Simulation summary

compound; symmetry; system; functional; remark; result; experiment
RhCu; Cmmm; at 6 GPa; revTPSS; -; "electronic density of states near the Fermi level (within about 0.2 eV) 1.217 states/eV per atom; average Fermi velocity 3.570 10⁵ m/s"; -
cubic BaSnO3; Pm-3m; -0.5% uniaxial strain along [111]; DFT (PBEsol); -; calculated minimum direct energy gap 1.282 eV; unstrained BaSnO3 (Pm-3m): smallest direct gap = 3.5 eV (single crystal, onset of direct absorption, approximate, ellipsometry)
trigonal In3GaTe4; P3m1; -1% biaxial strain in the (0001) plane; PBE+D3; -; calculated minimum direct energy gap 0.185 eV; -
CuZr; Pm-3m; -1.5% biaxial strain in the (111) plane; SevenNet-0 (machine-learned potential); -; "energy difference ΔE with respect to the unstrained lattice 3.781 meV per atom; avg. in-plane stress (+ = tension) -2.325 GPa"; -
monoclinic TaVO5; P21/m; -1.5% biaxial strain in the (010) plane; PET-OMat-S (machine-learned potential); -; cell volume per atom 13.1 Å³ per atom; unstrained TaVO5 (Pnma): volume = 16.19 Å³/atom (diffraction)
tetragonal La2NiTiO6; P4/mmm; -; RPBE; -; "electronic density of states near the Fermi level (within about 0.2 eV) 0.173 states/eV per atom; spin polarization ratio near the Fermi energy 8.18 %"; -
rhombohedral In2Al3P5; R3m; -; DFT (PBE); -; hole effective mass mh* harmonically averaged over directions 0.284 m₀; -
C15 HfV2; -; -; DFT (PBEsol); -; cell volume per atom 15.7 Å³ per atom; volume = 16.80 Å³/atom (diffraction)
orthorhombic HfZrGe2O8; C222; -; DFT (PBE); -; cell volume per atom 12.7 Å³ per atom; -
trigonal Hg2SeTe; P3m1; +1% uniaxial strain along [11-20]; HSE06 hybrid DFT; doubtful: the gap is so narrow that the bands may be crossed or inverted; calculated bandgap 0.05 eV; -
rhombohedral W4Ti; R-3m; -; LAK; -; electronic density of states near the Fermi level (within about 0.2 eV) 0.452 states/eV per atom; -
rhombohedral Li2VNbO6; R-3; -; MACE-MPA-0+D3(BJ) (machine-learned potential); -; lowest zone-center optical phonon frequency (negative if imaginary) -209.3 cm-1; -
trigonal Ta2NbMoCo8; P3m1; +1.6% uniaxial strain along [0001]; DFT (PBE); -; cell volume per atom 12.7 Å³ per atom; -
rhombohedral PbSn3S4; R-3m; at 3 GPa; DFT (PBE); -; change in cell volume -4.926 %; -
cubic Pb2FeTaO6 (lead iron tantalate); Fm-3m; no spin; r2SCAN meta-GGA; -; energy difference E − E(FM start) 1442 meV per Fe atom; -
Cd7S5Se2; I-4m2; -; PET-MAD-S 1.6+D3(BJ) (machine-learned potential); -; cell volume per atom 25.9 Å³ per atom; -
orthorhombic CrSb2 (chromium diantimonide); Fdd2; +3% biaxial strain in the (010) plane, other dimensions held; DFT-LDA; -; "electronic density of states near the Fermi level (within about 0.4 eV) 0.374 states/eV per atom; largest local magnetic moment (spin contribution) 3.261 Bohr magnetons"; unstrained CrSb2 (marcasite, Pnnm): ordered moment = 1.94 μB (for Cr, neutron diffraction)
tetragonal VO (vanadium monoxide); I4/mmm; +1.8% shear strain between [110] and [001]; DFT-LDA; -; "electronic density of states near the Fermi level (within about 0.4 eV) 0.801 states/eV per atom; largest local magnetic moment (spin contribution) 1.420 Bohr magnetons; energy difference ΔE with respect to the unstrained lattice -0.529 meV per atom; τ -1.055 GPa"; -
NiO8Cl2; -; sheet; DFT (PBEsol); -; total magnetic moment per atom 0.18 Bohr magnetons per atom; -
monoclinic Cd6STe5; Cm; -; PET-OMat-S (machine-learned potential); -; formation energy per atom -0.47 eV/atom; -
WMo6C7; P-6m2; -; revTPSS; -; calculated bandgap 0.00 eV; -
Ge2SeTe; P3m1; +0.75% uniaxial strain along [11-20]; DFT (PBEsol); doubtful: the gap is so narrow that the bands may be inverted; electron band mass 0.15 m₀; -
trigonal Ag8Cu7Al; P3m1; +0.75% uniaxial strain along [11-20]; DFT (PBE); -; "cell parameter a 2.815 Å; c-axis lattice parameter 35.51 Å; calculated density 9.040 g/cm3; ⟨dNN⟩ 2.688 Å; minimum first-shell distance around Al 2.551 Å; distance from Al to its farthest first-shell neighbor 2.840 Å"; -
hexagonal AlNb2; P63/mmc; -; DFT (PBE); doubtful: it includes the strain energy of another functional's geometry; formation energy per atom -0.19 eV/atom; -